First-principles data

- indium gallium nitride (InGa2N3) (Cmc21): HSE06 hybrid DFT calculated energy gap 2.19 eV
- alpha-O6P2Zn: HSE06 with spin-orbit coupling calculated energy gap 7.09 eV
- calcium gold tantalum oxide (Ca2AuTaO6) (P21/m): r2SCAN meta-GGA calculated energy gap 1.73 eV
- C2Hf3O (C2/m): r2SCAN meta-GGA calculated energy gap 0.00 eV
- CNZr4 (C2/m): r2SCAN meta-GGA calculated energy gap 0.00 eV
- YAl2N3 (Cmc21): G0W0 with spin-orbit coupling calculated energy gap 3.93 eV
- SnSi3O8 (Immm): HSE06 hybrid DFT calculated energy gap 5.70 eV
- scandium hafnium nitride (Sc4HfN4) (R-3m): r2SCAN meta-GGA calculated energy gap 0.00 eV
- strontium tin oxide (SrSnO3) (R-3): HSE06 hybrid DFT calculated energy gap 4.51 eV; vs experimental value: SrSnO3 (Pnma): band gap 3.9 eV (powder, 295 K, UV-Vis-NIR reflectance)
- F6O4PbZr3 (Fm-3m): r2SCAN meta-GGA calculated energy gap 3.30 eV
- cesium holmium zinc telluride (CsHoZnTe3) (Cmcm): HSE06 hybrid DFT (remark: 4f levels left out) calculated energy gap 2.16 eV; vs experimental value: band gap 2.12 eV (approximate value)
- silver platinum selenide (AgPt2Se3) (P-3m1): G0W0 with spin-orbit coupling calculated energy gap 0.20 eV
- MoO7SZn2 (P21): HSE06 hybrid DFT calculated energy gap 5.03 eV
- Ge4SiTe6 (Cc): HSE06 hybrid DFT calculated energy gap 1.01 eV
- S3SbSc (Pnma): DD-RSH-CAM with spin-orbit coupling calculated energy gap 2.25 eV
- ordered Ga0.5Al0.5Sb (P-4m2): DD-r2SCANH with spin-orbit coupling calculated energy gap 0.88 eV